First-principles data

r²SCAN+D3(BJ) run on C14H14N4O6 in P-1, at 1.5 GPa (remark: without LO-TO splitting) finished: ω_max(Γ) = 3451 1/cm
PBEsol+SOC run on Fe4CoZn5 in P4/mmm finished: total magnetic moment per atom = 1.00 μ_B/atom
r²SCAN+rVV10 run on γ-lead tetragermanate finished: enthalpy of formation = -1.79 eV per atom
HISS run on FeCo3Pt in P21/m, +0.75% biaxial strain in the (001) plane (remark: doubtful: the cells may be in different spin or electronic states, so their differences needn't come from the stated change) finished: total magnetic moment per atom = 1.90 μ_B/atom
DFT-r2SCAN run on Pb3Mg2Se5 in R-3m, +2% biaxial strain in the (11-20) plane finished: volume = 26.4 Å³ per atom
PET-MAD-S 1.6 (machine-learned potential) run on Ba4SnH10 in I4/m finished: compression modulus = 28 GPa
mBEEF run on ZrBi in P213 finished: volume = 24.0 Å³ per atom [experimental value: ZrBi (Cmcm): volume = 24.80 Å³/atom (293 K, diffraction)]
PBEsol+DMFT run on TaNi2Al5 in I4/mmm, at 6 GPa finished: theoretical energy band gap = 0.00 eV
v2-sregTM run on Ta4SnC2Se in P-6m2 finished: DOS near EF (about ±0.2 eV) = 0.378 states/eV per atom
revTPSS run on NaHg2GaS4 in I-42m finished: electron effective mass = 0.13 m_e
DFT-r2SCAN run on Ti6ZnSn in P4/mmm, -2% uniaxial strain along [001] finished: average transverse strain = 0.824 %
SevenNet-l3i5+D3(BJ) (machine-learned potential) run on PdHgF6 in R-3 finished: volume = 14.3 Å³ per atom
PBEsol+DMFT run on ZrCo2Sb2 in P-3m1, at 6 GPa finished: largest screened d-shell local moment in the paramagnetic phase = 0.152 μB, largest instantaneous d-electron local moment = 1.373 μB, quasiparticle mass enhancement = 1.302
DFT-r2SCAN run on Ti3Ru3IrPt2Sn3 in Imm2, +2.25% uniaxial strain along [100] finished: maximum first-shell Ti–neighbour separation r_max = 2.968 Å, average transverse strain = -0.775 %
DFT-PBEsol run on CaYCo2Ga in Imm2 (remark: without LO-TO splitting) finished: ω_max(Γ) = 225 1/cm
DFT-HSE06 run on Sc5AgS8 in F-43m, +1% biaxial strain in the (111) plane, other dimensions held finished: theoretical energy band gap = 2.47 eV
rVV10 run on NiPtO4 in P-3m1, -2% uniaxial strain along [0001] finished: volume = 10.9 Å³ per atom
DFT-PBEsol run on Ba6MgPbO2 in Fm-3m, +1% biaxial strain in the (001) plane finished: DOS near EF (about ±0.2 eV) = 0.968 states/eV per atom, E_strain = 1.051 meV per atom, direction-averaged in-plane stress σip (positive for tension) = 0.506 GPa
SOGGA run on LaNiAl in C2/m finished: theoretical energy band gap = 0.00 eV [experimental value: LaNiAl (phase not stated): band gap = 0 eV (a metal, no gap)]
DFT-HSE06 run on Ta2Cd in Fmmm finished: DOS near EF (about ±0.2 eV) = 0.400 states/eV per atom, mean Fermi speed = 6.815 10⁵ m/s
DFT-r2SCAN run on periclase (magnesium oxide) finished: Hill shear modulus = 138.7 GPa, Hill-averaged Young's modulus = 328.6 GPa, elastic constant C11 = 324.3 GPa, elastic constant C12 = 98.14 GPa, elastic constant C44 = 159.0 GPa [experimental value: shear modulus = 128 GPa (recommended reference value G0, fully dense), Young's modulus = 300 GPa (rock-salt), C11 = 293 GPa (cubic, single crystal, 298 K), C12 = 95.1 GPa (293 K), C44 = 156.2 GPa (single crystal, ultrasonic)]
PET-OMat-S+D3(BJ) (machine-learned potential) run on β-tetrathiafulvalene (C6H4S4), at 1 GPa finished: lowest optical phonon frequency at Γ (imaginary shown as negative) = 26.43 1/cm
PBEsol+DMFT run on Pd3Sn in Fm-3m finished: largest screened d-shell local moment in the paramagnetic phase = 0.017 μB, largest instantaneous d-electron local moment = 0.673 μB, quasiparticle mass enhancement = 1.029
PBE+U run on Eu3Pt2Al7 in R-3m finished: volume = 20.9 Å³ per atom
MS2 run on Cs2LiCrH6 in P-3m1 finished: volume = 16.9 Å³ per atom
DFT-r2SCAN run on Sr2SiO4 in I4/mmm finished: Debye temperature derived from elastic moduli = 581.0 K
DFT-HSE06 run on VPt2Al4 in R-3m (remark: not the ground state) finished: DOS near EF (about ±0.4 eV) = 0.302 states/eV per atom, max. atomic spin moment ms = 2.483 μB
DFT (LDA) run on TlMgSbBr6 in P312 finished: theoretical minimum direct band gap = 2.559 eV
HSE06@PBE run on Hf2SnSiO8 in Imm2 finished: theoretical minimum direct band gap = 4.405 eV
DFT (LDA) run on W2V2S5Te3 in Pm, -2.25% biaxial strain in the (100) plane, other dimensions held finished: DOS near EF (about ±0.4 eV) = 0.558 states/eV per atom
TM run on In3Al2P3Sb2 in Imm2 finished: enthalpy of formation = -0.14 eV per atom
PBEsol+U run on GdAu2Si2 in P4/nmm finished: total magnetic moment per atom = 1.43 μ_B/atom